{"compound": "Sb2O3", "space_group": "P41212", "method": "r2SCAN", "magnetic moment per atom [μB/atom]": 0.00}
{"compound": "NiPt", "space_group": "R-3m", "method": "r2SCAN", "formation energy [eV atom⁻¹]": -0.11, "measured": "NiPt (P4/mmm): formation enthalpy -19 kJ/mol (298 K, calorimetry)"}
{"compound": "Na3In(PO4)2", "space_group": "C2/m", "method": "the RPA on the volume (on PBEsol's orbitals)", "equilibrium volume V_0 within the random phase approximation (RPA) [Å^3/atom]": 11.80, "measured": "Na3In(PO4)2 (P21/m): volume 11.85 Å³/atom (diffraction)"}
{"compound": "HfCo2Si2", "space_group": "I4/mmm", "method": "r2SCAN", "formation energy [eV atom⁻¹]": -0.69}